## ordered Ga<sub>0.4</sub>Al<sub>0.6</sub>As (space group #8), Zn dopant on a Ga site (site 2 of 2), 1 out of 6
r2SCAN results
cell length a: 6.950 Å
lattice parameter b: 4.016 Å
lattice parameter c: 16.49 Å
average of the 4 shortest interatomic distances from the doping site: 2.447 Å
volume change per atom: -0.182 %

## (11-20)-oriented C1 N1 Nb1 Ta1 surface (space group #160), 9.4 Å thick
optB88-vdW results
remark: doubtful: it includes the strain energy of another functional's geometry
γ<sub>surf</sub>: 3.00 J m⁻²

## Zr2TaSi9C12 (space group P31m)
PBEsol results
mean atomic volume: 11.6 A^3/atom

## Br1 Cu1 Te2, freestanding sheet
PBE results
electron affinity: 4.27 eV

## (001)-oriented ordered Hf<sub>0.5</sub>Ti<sub>0.5</sub>O<sub>2</sub> surface (space group #12), 21.7 Å thick
PBE results
electron affinity: 3.93 eV

## C15 HfZn2 (space group Fd-3m), Nb substituting for Hf, 1 in 8
BLYP results
remark: doubtful: it includes the strain energy of another functional's geometry
substitution energy: 0.26 eV

## ordered Mg<sub>0.75</sub>Cd<sub>0.25</sub>O (space group #215)
PBEsol results
polycrystalline longitudinal sound velocity: 6.411 km s⁻¹
transverse wave speed c<sub>T</sub> in a polycrystalline solid: 3.029 km s⁻¹
Debye temperature Θ<sub>D</sub> from the average sound velocity: 432.7 K

## (110)-oriented chalcopyrite AgInS<sub>2</sub> surface (space group #122), 8.4 Å thick
revPBE results
electron affinity: 4.51 eV

## (11-20)-oriented ordered In<sub>0.8</sub>Ga<sub>0.2</sub>As surface (space group #160), 4.2 Å thick
PBEsol results
electron affinity: 3.65 eV

## (100)-oriented anatase HfO<sub>2</sub> surface, 4.0 Å thick
CHGNet 0.3.0 (machine-learned potential) results
γ<sub>surf</sub>: 0.80 J m⁻²

## (11-20)-oriented As3 Ga1 In2 surface (space group #156), 6.3 Å thick
PBE+D3(BJ) results
calculated E<sub>g</sub>^dir: 0.763 eV

## (010)-oriented ordered Hf<sub>0.5</sub>Zr<sub>0.5</sub>O<sub>2</sub> surface (space group #11), 3.6 Å thick
PBE results
electron affinity: 2.46 eV

## ordered Hf<sub>0.5</sub>Ti<sub>0.5</sub>S<sub>2</sub> (space group #164), Sb dopant on a Hf site, dopant: Sb, 11.1%
vdW-DF2 results
remark: doubtful: the moment doesn't fit the electron count, so bands are partly filled on this k-mesh
calculated energy separation between the highest filled and lowest empty states: 0.000 eV

## (0001)-oriented Al1 O3 V1 surface (space group #148), 9.1 Å thick
PBE results
remark: doubtful: it includes the strain energy of another functional's geometry
γ<sub>surf</sub>: 1.65 J m⁻²

## Te-I, substitutional Bi atom, 1 out of 27
PBEsol+D3(BJ) results
remark: doubtful: it includes the strain energy of another functional's geometry
substitution energy: -0.20 eV

## MgMnGe (space group P4/nmm), (100) surface, 5.8 Å film
RPBE results
magnetization M: 0.95 μB per atom

## Sb2 Se2 Sn1 Te2 (space group #160)
LDA+SOC results
remark: doubtful: it includes the strain energy of another functional's geometry
formation energy per atom: -0.22 eV per atom

## VRuO4 (space group Cmmm)
PBE results
density of states within about 0.2 eV of the Fermi energy: 0.626 states/eV per atom

## galena (PbS) (space group Fm-3m)
PBEsol results
mean atomic volume: 25.7 A^3/atom
experiment: volume = 25.91 Å³/atom (150 K, diffraction)

## Au2 Cu1 In1 (space group #123), neutral Cu vacancy, (001)-oriented, in-plane biaxial strain of +1%, supercell size 32 atoms
PBE results
mean outward displacement of first-shell atoms from the defect site: 0.000 Å
maximum atomic displacement in the host lattice: 0.146 Å

## Al1 As8 Ga4 In3 (space group #6)
LDA results
mass per unit volume: 5.392 g/cm3
average nearest-neighbor distance: 2.472 Å
cell length a: 9.995 Å
lattice parameter b: 4.082 Å
lattice parameter c: 10.00 Å
interaxial angle β in the conventional cell: 109.4 deg

## (11-20)-oriented ordered PbS<sub>0.8</sub>Se<sub>0.2</sub> surface (space group #166), 8.4 Å thick
PBEsol results
VBM depth below vacuum: 4.64 eV

## I2 La1 O2 Y1 (space group #74)
PBE+D3(BJ) results
remark: doubtful
conduction-band effective mass: 1.00 m0

## Na2 O3 Te1 (space group #147)
r2SCAN results
mass per unit volume: 4.090 g/cm3
average nearest-neighbor distance: 2.055 Å
cell length a: 5.753 Å
lattice parameter c: 6.277 Å
average bond length from Na to its 6 closest atoms: 2.507 Å